Calculations on a sheet of Sn2SSe3 in P21/m (1 layer) with RPBE+D3 yield an ionization potential of 5.8 eV. With WC, we obtain for SnSi₂ (100) in No. 141 (6.1 Å film, hydrogen-capped) an ionization potential of 4.5 eV. Calculations on zinc-blende aluminum antimonide (110) (6.6 Å film) with DFT-r2SCAN yield an ionization potential of 5.1 eV. Experiment gives it an ionisation energy of 5.22 eV (single crystal, (110) face, 2e+17 carriers per cm³, 300 K, p-type, photoemission threshold). With PBE+D3(BJ), we obtain for an ultrathin sheet of As₂Se₃ (arsenic selenide) in No. 14 (2 layers) an ionization potential of 5.1 eV. Calculations on tetragonal silver thiogallate (110) (10.0 Å film) with DFT-r2SCAN yield an ionization potential of 6.2 eV. Calculations on In₂GaNAs₂ (100) in No. 44 (5.9 Å film) with DFT-r2SCAN yield an ionization potential of 5.1 eV. Calculations on the (11-20) surface of CdHgS2 in P3m1 (8.3 Å film) with DFT-PBEsol yield an ionization potential of 5.9 eV. With DFT (LDA), we obtain for a sheet of Janus SnSSe in P3m1 (2 layers) (remark: doubtful) an ionization potential of 6.1 eV. With DFT-PBE, we obtain for the (311) surface of Na2Te in Fm-3m (8.7 Å film) an ionization potential of 3.9 eV. With HSE06@PBE, we obtain for Cd₂SSe (11-20) in No. 156 (6.4 Å film) an ionization potential of 6.6 eV. Calculations on an ultrathin sheet of berndtite (tin disulfide) in No. 164 (2 layers) with HSE06@PBE yield an ionization potential of 7.3 eV. In experiments on SnS2 (P-3m1), the ionisation energy is 6.44 eV (single crystal, 300 K, slight surface contamination, possible band bending, XPS). With DFT-PBE, we obtain for the (010) surface of SnSiO4 in Cmmm (9.8 Å film) an ionization potential of 7.0 eV. With DFT-PBE, we obtain for an ultrathin sheet of Hf₂Se₃S an ionization potential of 5.6 eV. With DFT-PBE, we obtain for zinc-blende indium phosphide (110) (4.2 Å film) an ionization potential of 5.4 eV. Experimentally, it has an ionisation energy of 5.69 eV ((110) face, photoelectric threshold). With revPBE+D3(BJ), we obtain for In₃Al₂As₂Sb₃ (11-20) in No. 160 (4.4 Å film) an ionization potential of 4.9 eV. Calculations on an ultrathin sheet of WMoO₄Br₄ in No. 6 (1 layer) with optB88-vdW yield an ionization potential of 6.9 eV. With DFT-PBEsol, we obtain for Ba₂LaTaO₆ (010) in No. 12 (12.1 Å film) an ionization potential of 5.0 eV. Calculations on a (11-20) film of YAlO3 (about 8 Å thick (on the ordered crystal's own axes)) with DFT-r2SCAN yield an ionization potential of 6.7 eV. Calculations on Mg₄ZnO₅ (100) in No. 12 (8.6 Å film) with r2SCAN+rVV10 yield an ionization potential of 4.5 eV. With DFT-PBEsol, we obtain for an ultrathin sheet of CrI₃ (chromium triiodide) an ionization potential of 5.6 eV. Calculations on HfSiC₂ (11-20) in No. 160 (4.9 Å film) with DFT-PBE yield an ionization potential of 3.7 eV. With DFT-r2SCAN, we obtain for Ge₇C (11-20) in No. 156 (3.8 Å film) an ionization potential of 4.9 eV. Calculations on wurtzite gallium phosphide (11-20) in No. 186 (3.8 Å film) with DFT-PBE yield an ionization potential of 5.7 eV. As measured, GaP (F-43m) has an ionisation energy of 5.86 eV. Calculations on chalcopyrite magnesium silicon nitride (110) (9.8 Å film) with TPSS yield an ionization potential of 5.3 eV. Calculations on a (110)-oriented film of YSc₂N₃ (about 9 Å thick ({100} on the underlying cubic axes), with In for the outermost Y) with r2SCAN0 yield an ionization potential of 5.1 eV. Calculations on GeSnO₄ (010) in No. 65 (6.6 Å film) with HSE06@PBE yield an ionization potential of 9.0 eV. With DFT-PBE, we obtain for the (11-20) surface of In2GaAl2P5 in R3m (8.0 Å film) an ionization potential of 5.5 eV. With DFT-PBE, we obtain for Ca₃BN₃ (110) in No. 123 (7.6 Å film) an ionization potential of 2.9 eV. Calculations on an ultrathin sheet of orthorhombic tin monoselenide in No. 62 (3 layers) with HSE06@PBE yield an ionization potential of 4.6 eV. Experimentally, SnSe (orthorhombic (GeS-type, Pnma)) has an ionisation energy of 4.92 eV ((100) face, XPS secondary cut-off). With HSE06@PBE, we obtain for GeSiO₄ (001) in No. 4 (14.0 Å film) an ionization potential of 9.5 eV. With DFT-PBEsol, we obtain for a (100)-oriented film of BaHCl (barium hydride chloride) (about 9 Å thick) an ionization potential of 4.8 eV. With HSE06@PBE, we obtain for tetragonal zirconium dioxide (100) (3.6 Å film) an ionization potential of 7.4 eV.